| Formula | Space group | System | Method | Result | experimental value |
|---|---|---|---|---|---|
| monoclinic Na | C2/m | - | PW91 | V/N 36.6 Å^3/atom | Na (Im-3m): volume = 37.71 Å³/atom (5 K, diffraction) |
| orthorhombic CuCo | Cmmm | 5 GPa | GGA-PBEsol | net magnetic moment μ 0.81 μ_B/atom | - |
| orthorhombic CdAg₂ | Immm | biaxially strained by +2.4% in the (001) plane | PET-OMat-S (machine-learned potential) | V/N 19.3 Å^3/atom | - |
| monoclinic ZrHf₃Se₈ | C2/m | ordered variant in P3̄m1 | HSE06@PBE | theoretical energy gap 1.20 eV | - |